Q: What does r2SCAN give for Zr2NiPdAg2In2 in P-4m2, No. 115?
A: The atomic volume is 18 Å^3/atom.

Task: estimate the r2SCAN result for ScMgAg2 in P4/mmm, No. 123.
Answer: atomic volume 19 Å^3/atom

Task: estimate the r2SCAN+rVV10 result for LiAg2VSe4 in I-42m.
Answer: atomic volume 24 Å^3/atom

Q: What does r2SCAN+rVV10 give for KAuZrSe3 in P2_1/m, No. 11?
A: The atomic volume is 25 Å^3/atom.

Task: estimate the r2SCAN+rVV10 result for C8H8O4F2 in P-1, No. 2.
Answer: atomic volume 9 Å^3/atom
Measurements on it find a volume of 9.92 Å³/atom (301 K, diffraction).

Task: estimate the r2SCAN result for La5Co2Ge in I4/mcm.
Answer: atomic volume 26 Å^3/atom

Q: What does r2SCAN give for Ta2NbSb in Ama2, No. 40?
A: The atomic volume is 18 Å^3/atom.

Task: estimate the r2SCAN result for Fe3SnGe in R-3m, No. 166.
Answer: atomic volume 15 Å^3/atom

Task: estimate the r2SCAN result for CrNi6Zn3 in P2_1/m, No. 11.
Answer: atomic volume 11 Å^3/atom

Q: What does r2SCAN give for AgNiSe2 in P6_3/mmc, No. 194?
A: The atomic volume is 21 Å^3/atom.

Task: estimate the r2SCAN result for Ba12CaAg5 in Immm.
Answer: atomic volume 48 Å^3/atom

Task: estimate the r2SCAN result for SrCrNiP2 in I-4m2, No. 119.
Answer: atomic volume 18 Å^3/atom

Task: estimate the r2SCAN result for Ra2AcRuO6 in C2/m, No. 12.
Answer: atomic volume 17 Å^3/atom

Q: What does r2SCAN give for La2CuInSe5 in Cmc2_1, No. 36?
A: The atomic volume is 24 Å^3/atom.
Experimentally, La2CuInSe5 (Pnma) has a volume of 24.26 Å³/atom (295 K, diffraction).

Q: What does r2SCAN give for Rh2Ir3S8 in C2/m?
A: The atomic volume is 17 Å^3/atom.

Q: What does r2SCAN+rVV10 give for Tl2CdBr2F2 in I4/mmm, No. 139?
A: The atomic volume is 24 Å^3/atom.

Q: What does r2SCAN give for BaNbO(IO3)5 in Cc?
A: The atomic volume is 16 Å^3/atom.
Experimentally, it has a volume of 15.60 Å³/atom (293 K, diffraction).

Q: What does r2SCAN give for Ta8W2Mo in C2/m, No. 12?
A: The atomic volume is 17 Å^3/atom.

Q: What does r2SCAN give for AgPuF5 in C2/c, No. 15?
A: The atomic volume is 14 Å^3/atom.

Q: What does r2SCAN give for Na2Pu2O7 in C2/m, No. 12?
A: The atomic volume is 14 Å^3/atom.

Q: What does r2SCAN give for BaPdCuGe2 in I-4m2, No. 119?
A: The atomic volume is 21 Å^3/atom.

Task: estimate the r2SCAN result for Na3Eu(PO4)2 in C2/m, No. 12.
Answer: atomic volume 12 Å^3/atom

Q: What does r2SCAN give for NiAuSn in F-43m, No. 216?
A: The atomic volume is 18 Å^3/atom.

Q: What does r2SCAN give for Li3NbO4 in C2/m, No. 12?
A: The atomic volume is 9 Å^3/atom.
In experiments on it, the volume is 9.39 Å³/atom (20 K, diffraction).